Benchmark for RbAu (Pm-3m)

Lattice constant a
- calculated, GGA-PBE: 4.196 Å
- calculated, GGA-PBEsol: 4.029 Å
- calculated, r²SCAN: 4.099 Å
- experiment: 4.105 Å (CsCl type)

Volume
- calculated, PET-OMAD-S (machine-learned potential): 32.79 Å³/atom
- calculated, PET-OMat-S (machine-learned potential): 36.95 Å³/atom
- calculated, vdW-DF-C09: 31.25 Å³/atom
- calculated, r²SCAN: 34.44 Å³/atom
- calculated, PBE+D3(BJ): 33.65 Å³/atom
- calculated, LDA: 29.5 Å³/atom
- calculated, PBE+SOC: 36.82 Å³/atom
- calculated, r²SCAN+SOC: 34.26 Å³/atom
- calculated, CHGNet 0.3.0 (machine-learned potential): 37.24 Å³/atom
- calculated, GGA-PBE: 36.91 Å³/atom
- calculated, PBE+D3: 33.61 Å³/atom
- calculated, GGA-PBEsol: 32.61 Å³/atom
- calculated, RPBE: 42.48 Å³/atom
- calculated, MACE-MPA-0 (machine-learned potential): 36.48 Å³/atom
- experiment: 34.64 Å³/atom (diffraction)
- experiment: 34.41 Å³/atom (293 K, diffraction)

Density
- calculated, GGA-PBEsol: 7.127 g/cm³
- calculated, r²SCAN: 6.82 g/cm³
- calculated, GGA-PBE: 6.348 g/cm³
- calculated, r²SCAN+rVV10: 7.17 g/cm³
- calculated, HSEsol: 7 g/cm³
- experiment: 6.78 g/cm³ (CsCl type)